Simulation summary

At the DFT (LDA) level, CsPbI2Br (P4/mmm, No. 123) (at p = 1 GPa) shows an average volume per atom of 42 A^3/atom. In experiments on CsPbI2Br (P21/m) at ambient pressure, the volume is 48.16 Å³/atom (295 K, diffraction).

According to DFT-r2SCAN, PtNi2GeSi2 (Pmm2) (at 16 GPa) has an average volume per atom of 12 A^3/atom.

At the DFT-PBE level, Li2PdI6 (I4/mmm, No. 139) shows an average volume per atom of 37 A^3/atom.

According to PET-OMat-S (machine-learned potential), paraelectric SnPS3 has an average volume per atom of 24 A^3/atom. Experimentally, SnPS3 (P21/c) has a volume of 22.66 Å³/atom (diffraction).